Simulation summary

1. PtCoF6 (R-3), +1.6% (10-10) biaxial strain: HSE06 cell volume per atom 13.3 Å3/atom [measured: unstrained PtCoF6 (R-3): volume = 12.46 Å³/atom (diffraction)]
2. PbSi4C (Imm2), -1.2% uniaxial strain parallel to [010]: HSE06 cell volume per atom 19.0 Å3/atom